Computed values

According to r2SCAN, Hf2Co2Ir2GaAl in No. 115 has a DOS at E_F with SOC of 0.27 per eV per atom.
At the HSE06 level, DyCdInCl6 in No. 163 (remark: 4f levels left out) shows a calculated band gap E_g of 3.8 eV.
At the r2SCAN level, Sr2Pt4Sb3As in No. 115 shows an energy width ΔE of the hyperbolic window of 0.00 eV and a mean ε2 over 800–2500 nm (interband only, no Drude term) of 33.
According to r2SCAN+rVV10, Sr2CaPd3Bi4 in No. 115 (remark: metallic, and in good metals electrons carry most of the heat) has a B/G ratio of 3.50, a longitudinal sound velocity v_L of 3.15 km s⁻¹, a transverse sound velocity of 1.43 km s⁻¹, an average acoustic velocity of 1.62 km s⁻¹, a θ_D of 160 K and a κ_ph,min of 0.37 W/m-K.
According to r2SCAN+rVV10, Cs2PaS3 in No. 63 has a magnetization of 0.052 T.
According to r2SCAN, Eu3Sc2Sb3O14 in No. 8 has a heat of formation of -2.7 eV atom⁻¹.
According to r2SCAN+rVV10, CsAgYCl6 in C2 has a formation energy relative to the convex hull of 85 meV/atom, a cohesive energy of 3.70 eV atom⁻¹ and a density ρ of 2.96 g/cm³.
At the r2SCAN level, SrNi2P2 in No. 129 shows a d_NN(Ni–P) of 2.27 angstrom and a d_NN(Sr–P) of 3.09 angstrom.
At the r2SCAN level, Sc2MnAlC in No. 123 shows an imaginary dielectric function ε_2 (interband only) at 0.5 eV of 13, an imaginary dielectric function ε_2 (interband only) at 0.75 eV of 22, an imaginary dielectric function ε_2 (interband only) at 1 eV of 26, an imaginary dielectric function ε_2 (interband only) at 1.25 eV of 18, an imaginary dielectric function ε_2 (interband only) at 1.5 eV of 19 and an imaginary dielectric function ε_2 (interband only) at 2 eV of 19.
According to r2SCAN, Ba3CaBi2O9 in P-3m1 has an energy separation between the two highest valence bands of 0.00 eV.
At the r2SCAN level, Rb2AgF5 in No. 123 shows an electron effective mass along c of 0.25 m_e.
According to r2SCAN, Zr3AuC2 in No. 194 has an imaginary dielectric function ε_2 (interband only) at 0.5 eV of 45, an imaginary dielectric function ε_2 (interband only) at 0.75 eV of 35, an imaginary dielectric function ε_2 (interband only) at 1 eV of 27, an imaginary dielectric function ε_2 (interband only) at 1.25 eV of 22, an imaginary dielectric function ε_2 (interband only) at 1.5 eV of 25 and an imaginary dielectric function ε_2 (interband only) at 2 eV of 15.
At the r2SCAN level, Ti2Fe3Sb2 in No. 160 shows an avg. Bader vol. (Ti) of 10.5 Å³, an avg. Bader vol. (Fe) of 13.8 Å³ and an avg. Bader vol. (Sb) of 22.2 Å³.
At the r2SCAN+rVV10 level, C6H4N2O5 in No. 19 shows a number of 2p electrons per carbon atom in filled states of 2.6, a centroid of the occupied C 2p PDOS (E_VBM = 0) of -4.75 eV, a number of 1s electrons per hydrogen atom in filled states of 0.6, a centroid of the occupied H 1s PDOS (E_VBM = 0) of -5.94 eV, a number of 2p electrons per oxygen atom in filled states of 4.4 and a centroid of the occupied O 2p PDOS (E_VBM = 0) of -3.66 eV.
At the r2SCAN level, ruthenium(IV) oxide in No. 14 shows a B/G ratio of 1.99, a longitudinal sound velocity v_L of 7.66 km s⁻¹, a transverse sound velocity of 4.20 km s⁻¹, an average acoustic velocity of 4.68 km s⁻¹, a θ_D of 643 K and a κ_ph,min of 1.9 W/m-K. As measured, RuO2 (P42/mnm) has a Debye temperature of 650 K (calorimetric, heat capacity at 0.54-10 K).
According to r2SCAN, Mg2Ag5Au in No. 55 has an imaginary dielectric function ε_2 (interband only) at 3 eV of 3.9 and an imaginary dielectric function ε_2 (interband only) at 5 eV of 3.7.